DFT results

a learned potential, which relaxed it where DFT didn't run on CaLa2Sb2Te3 (I4/mmm) finished: volume, as a learned potential alone relaxes it = 31.13 Å³ per atom, formation energy, as a learned potential alone relaxes it = -1.517 eV per atom, energy above rivals, as a learned potential alone relaxes it = 64 meV per atom
r²SCAN run on LiIr3 (No. 194) finished: formation energy = 0.03 eV per atom
PBEsol run on MgPdSn (F-43m) finished: formation energy = -0.55 eV per atom
HSE06 run on LiSnN (No. 186) finished: theoretical least direct gap = 2.37 eV
HSE06 run on HgScSBr (No. 59) finished: theoretical band gap = 0.00 eV
r2SCAN+rVV10 run on LiSH (R3m) finished: volume = 15.3 Å³ per atom; vs experimental value: LiSH (Ama2): volume 15.90 Å³/atom (diffraction)
r²SCAN run on silver tantalate (No. 2) finished: static dielectric constant = 21.0; vs experimental value: AgTaO3 (R3c): static permittivity 150 (powder, dielectric measurement at 1 MHz)
r²SCAN run on CaMg2Cl6 (No. 162) finished: magnetic moment = 0.00 μB per atom